Simulation summary

Compound & Space group & experiment & Theory & Result \\
\hline
Mn$_{2}$O$_{4}$V & P$\bar{1}$, No. 2 & - & DFT (r2SCAN) & net spin moment 0.43 μ_B/atom \\
lead indium tantalate & R3, No. 146 & - & r2SCANh & computed direct band gap 4.04 eV; computed fundamental gap including spin–orbit effects 3.77 eV; ρ 9.71 g/cc; energy relative to competing phases 35 meV atom⁻¹ \\
PtSSe & P3m1, No. 156 & - & hybrid DFT (HSE06) & computed bandgap energy 1.26 eV \\
chalcopyrite LGSe & - & band gap = 3.3 eV (powder, diffuse reflectance) & hybrid DFT (HSE06) & computed direct band gap 3.24 eV \\